[r²SCAN+SOC] CaGeRhSi2 (I4mm), at the lattice parameters of SrRhGeSi2: DOS within ~0.2 eV of E_F = 0.370 states/eV per atom
[PBEsol+DMFT] Hf2TiTe6 (P-3m1), -2% biaxial strain in the (0001) plane: largest long-lived d-shell local moment in the paramagnetic state = 0.120 Bohr magnetons, max. d-shell μ_inst = 1.539 Bohr magnetons, quasiparticle mass enhancement 1/Z = 1.082
[r2SCAN] BaLaNO (R3m), (10-10) plane strained biaxially by +1.5%, remaining dimensions unchanged: frequency of the lowest Γ-point optical mode (negative values denote imaginary frequencies) = 51.88 1/cm
[DD-r²SCANH] NaRbO2 (Imm2): computed band gap = 5.54 eV
[LAK] Ta2Ti4W3 (P-3m1) (remark: doubtful): DOS within ~0.2 eV of E_F = 1.485 states/eV per atom
[LDA (VWN)] Ir2CoNi (C2/m), +1.5% uniaxial strain along [100]: total magnetic moment per atom = 0.57 Bohr magnetons per atom
[PET-OMat-S (machine-learned potential)] ScAlPAs (Cc): formation energy per atom = -0.68 eV atom⁻¹
[HSE06] MgAlGaSnAs4 (I-4), at 1 GPa: volume per atom = 24.8 Å³/atom
[r2SCAN] Ag2CdSnS4 (I-42m): computed minimum direct energy gap = 0.643 eV
[optB86b-vdW] BaGaOSr2 (P4/mmm): DOS within ~0.2 eV of E_F = 0.797 states/eV per atom
[PBEsol] AgIr2Ru (P3m1): volume per atom = 14.5 Å³/atom
[HSE06] rock-salt MgSe (Fm-3m): computed band gap = 2.66 eV [experiment: MgSe (zinc blende, F-43m): band gap = 4.05 eV (300 K)]
[SevenNet-l3i5 (machine-learned potential)] HfNiC (P-62m): Voigt–Reuss–Hill shear modulus = 60.14 GPa, Hill-averaged Young's modulus = 167.9 GPa, c11 = 346.1 GPa, c12 = 287.5 GPa, c13 = 211.5 GPa, c33 = 325.8 GPa
[PET-OMat-S (machine-learned potential)] ordered BaS0.2Se0.8 (Immm), uniaxial strain ε = +2.4% along [010]: volume per atom = 37.2 Å³/atom
[r2SCAN] Ni5Ta (F-43m), +2.4% uniaxial deformation along [111], cell otherwise fixed (remark: without LO-TO splitting): highest optical phonon frequency at Γ = 443 1/cm
[HSE06] AuC2PTa4 (P-6m2): volume per atom = 14.0 Å³/atom
[MACE-MPA-0 (machine-learned potential)] EuHO (R-3m) (remark: without LO-TO splitting): highest optical phonon frequency at Γ = 630 1/cm
[HISS+SOC] SnTe2Zn (P3m1): computed minimum direct energy gap = 0.757 eV
[TPSS] Bi3GaO (Pm-3m): DOS within ~0.2 eV of E_F = 0.889 states/eV per atom
[mBJ] VInAsF6 (P3): electron effective mass = 2.14 m0
[LDA] Al3Ga3N2Sb4 (P3m1): DOS within ~0.4 eV of E_F = 0.250 states/eV per atom
[HSE06+D3(BJ)] Al2SSe2 (I41md): computed minimum direct energy gap = 3.536 eV
[LDA] Heusler Co2MnGa (Fm-3m), +1.6% uniaxial strain along [110]: DOS within ~0.2 eV of E_F = 0.607 states/eV per atom, mean carrier speed at the Fermi energy = 1.799 10⁵ m/s, spin polarization P close to the Fermi level = 74.78 %, largest local magnetic moment (spin contribution) = 2.591 Bohr magnetons [experiment: unstrained Co2MnGa (L21, Fm-3m): ordered moment = 3 μB (for Mn)]
[LDA] TaWSe3S (Pm), +0.75% biaxial strain in the (001) plane: computed band gap = 0.00 eV
[HSE06] AsSO3F (P21/m): frequency of the lowest Γ-point optical mode (negative values denote imaginary frequencies) = -139.8 1/cm
[PBEsol] LaSeSnY (R3m): frequency of the lowest Γ-point optical mode (negative values denote imaginary frequencies) = 105.1 1/cm, phonon-limited basal-plane resistivity at room temperature = 54.74 uOhm cm, 300 K lattice-scattering resistivity along c = 90.15 uOhm cm, dimensionless electron–phonon coupling λ_el-ph = 0.289, average distance an electron travels between collisions at room temperature = 6.400 nm
[HSE06] CNb2Si (Pmm2): frequency of the lowest Γ-point optical mode (negative values denote imaginary frequencies) = 121.2 1/cm
[WC] CoGaMn2 (F-43m) (remark: doubtful: the run may have ended in a false, metastable or unconverged electronic or spin state): total magnetic moment per atom = 1.80 Bohr magnetons per atom [experiment: saturation moment per atom = 0.5125 μB (polycrystal, 5 K, SQUID VSM magnetisation)]
[PET-OMat-S (machine-learned potential)] AsSc2Te (P63/mmc), ε_biax = -3% in the (0001) plane: E_strain = 14.71 meV per atom, half-trace of the in-plane stress tensor (compression negative) = -3.483 GPa
[optB88-vdW] As3B2In (Imm2), at the lattice parameters of GaB2As3: computed minimum direct energy gap = 0.358 eV
[LDA] CaCrF6 (R-3m), on the lattice of SrCrF6: total magnetic moment per atom = 0.25 Bohr magnetons per atom
[r2SCAN] Ca2MgPd2 (Immm), ε_biax = +1.6% in the (001) plane: lattice parameter a = 4.379 angstrom, lattice parameter b = 5.999 angstrom, c-axis lattice parameter = 8.768 angstrom, density = 4.575 g cm⁻³, nearest-neighbor distance averaged over all atoms = 2.854 angstrom, minimum distance from Ca to its nearest neighbors = 3.076 angstrom